CsOsCl6 (F-43m)
functional: r²SCAN+rVV10
mean atomic volume: 31.6 Å³/atom

SnCsI$_{3}$ (R$\bar{3}$m)
functional: r²SCAN+rVV10
mean atomic volume: 46.0 Å³/atom
experiment: SnCsI3 (Pnma): volume 43.59 Å³/atom (300 K, diffraction)

NiMn$_{4}$W (P4/mmm)
functional: DFT (r2SCAN)
mean atomic volume: 13.5 Å³/atom

AgCs$_{3}$S (Pm$\bar{3}$m)
functional: DFT-PBE
mean atomic volume: 60.9 Å³/atom